Computed values

Calculations on rock-salt BaTe (Fm-3m) with MACE-MPA-0 (machine-learned potential) yield a shear modulus (Hill average) of 18.90 GPa, a Young's modulus (Hill average) of 47.07 GPa, an elastic constant C11 of 72.75 GPa, an elastic constant C12 of 9.84 GPa, an elastic constant C44 of 13.26 GPa and a Poisson's ratio (Hill average) of 0.245. Calculations on Cd4CCl4 (No. 139) with SevenNet-l3i5 (machine-learned potential) yield a shear modulus (Hill average) of 9.75 GPa, a Young's modulus (Hill average) of 27.74 GPa, an elastic constant C11 of 74.99 GPa, an elastic constant C12 of 69.90 GPa, an elastic constant C13 of 42.15 GPa and an elastic constant C33 of 86.17 GPa. With PBE, we obtain for BaCd2P2 (P-3m1) a shear modulus (Hill average) of 32.12 GPa, a Young's modulus (Hill average) of 79.73 GPa, an elastic constant C11 of 99.57 GPa, an elastic constant C12 of 27.93 GPa and an elastic constant C13 of 29.21 GPa. With PET-OMat-S (machine-learned potential), we obtain for FeCd13 (C2/m) a shear modulus (Hill average) of 11.23 GPa, a Young's modulus (Hill average) of 31.21 GPa, a Poisson's ratio (Hill average) of 0.390, a longitudinal speed of sound in a polycrystal of 2.745 km/s, a transverse speed of sound in a polycrystal of 1.166 km/s and an elastic Debye temperature of 140.5 K. With rSCAN, we obtain for zinc-blende GaAs (F-43m) a shear modulus (Hill average) of 44.07 GPa, a Young's modulus (Hill average) of 110.4 GPa, an elastic constant C11 of 121.8 GPa, an elastic constant C12 of 50.58 GPa and an elastic constant C44 of 50.81 GPa. In experiments on GaAs (F-43m), the shear modulus is 48.7 GPa, the Young's modulus is 119 GPa (single crystal), the C11 is 119 GPa (zincblende, 300 K, recommended value), the C12 is 53.2 GPa (zincblende, single crystal, pure) and the C44 is 59.4 GPa (at room temperature, on a single crystal). With PET-MAD-S 1.6 (machine-learned potential), we obtain for ZrVSi2 (No. 26) a shear modulus (Hill average) of 93.53 GPa and a Young's modulus (Hill average) of 232.6 GPa. Calculations on VMn2Al (No. 131) with MACE-MPA-0 (machine-learned potential) yield a shear modulus (Hill average) of 106.0 GPa, a Young's modulus (Hill average) of 264.1 GPa, a highest zone-centre vibration of the computed cell of 343.9 cm⁻¹, an energy relative to the Fm-3m order of 32.69 meV/atom, a Poisson's ratio (Hill average) of 0.245 and a longitudinal speed of sound in a polycrystal of 7.056 km/s. With SevenNet-0 (machine-learned potential), we obtain for MnFePtNi9 (No. 38) a shear modulus (Hill average) of 58.55 GPa and a Young's modulus (Hill average) of 159.7 GPa. Calculations on SrPdO2 (P4/mmm) (on the lattice of BaPdO2) with MACE-MPA-0 (machine-learned potential) yield a shear modulus (Hill average) of 25.92 GPa, a Young's modulus (Hill average) of 67.14 GPa, an elastic constant C11 of 144.5 GPa, an elastic constant C12 of 84.82 GPa, an elastic constant C13 of -2.03 GPa and an elastic constant C33 of 89.79 GPa. Calculations on ordered InSe0.5S0.5 (No. 186) with PET-OMat-S+D3(BJ) (machine-learned potential) yield a shear modulus (Hill average) of 15.35 GPa, a Young's modulus (Hill average) of 39.78 GPa, an elastic constant C11 of 71.83 GPa, an elastic constant C12 of 28.56 GPa, an elastic constant C13 of 16.94 GPa and an elastic constant C33 of 40.23 GPa. With MACE-MPA-0 (machine-learned potential), we obtain for MgCdAl4O8 (F-43m) a shear modulus (Hill average) of 74.36 GPa, a Young's modulus (Hill average) of 195.4 GPa, an elastic constant C11 of 228.7 GPa, an elastic constant C12 of 148.4 GPa, an elastic constant C44 of 112.2 GPa and a Poisson's ratio (Hill average) of 0.314. With MACE-MPA-0 (machine-learned potential), we obtain for TaNb3As2N2 (No. 8) (remark: doubtful: it relaxed to a cell whose proportions differ from the given one's by over 8%) a shear modulus (Hill average) of 48.65 GPa, a Young's modulus (Hill average) of 135.0 GPa, a Poisson's ratio (Hill average) of 0.387, a longitudinal speed of sound in a polycrystal of 5.363 km/s, a transverse speed of sound in a polycrystal of 2.299 km/s and an elastic Debye temperature of 318.1 K. With SevenNet-0 (machine-learned potential), we obtain for HfSi2C3 (No. 156) a shear modulus (Hill average) of 57.26 GPa, a Young's modulus (Hill average) of 156.5 GPa, an elastic constant C11 of 320.1 GPa, an elastic constant C12 of 140.4 GPa, an elastic constant C13 of 118.5 GPa and an elastic constant C33 of 369.4 GPa. Calculations on ScCu2GaO4 (No. 164) with PBEsol yield a shear modulus (Hill average) of 50.15 GPa, a Young's modulus (Hill average) of 135.7 GPa, an elastic constant C11 of 215.7 GPa, an elastic constant C12 of 80.74 GPa and an elastic constant C13 of 109.0 GPa. Calculations on AgNi (No. 156) with MACE-MPA-0 (machine-learned potential) yield a shear modulus (Hill average) of 39.68 GPa, a Young's modulus (Hill average) of 106.7 GPa, an elastic constant C11 of 189.0 GPa, an elastic constant C12 of 103.5 GPa, an elastic constant C13 of 66.62 GPa and an elastic constant C33 of 185.2 GPa. Calculations on W3Nb3Co7 (No. 160) with PET-OMat-S (machine-learned potential) yield a shear modulus (Hill average) of 105.9 GPa, a Young's modulus (Hill average) of 274.6 GPa, an elastic constant C11 of 382.9 GPa, an elastic constant C12 of 148.1 GPa, an elastic constant C13 of 135.3 GPa and an elastic constant C33 of 418.8 GPa.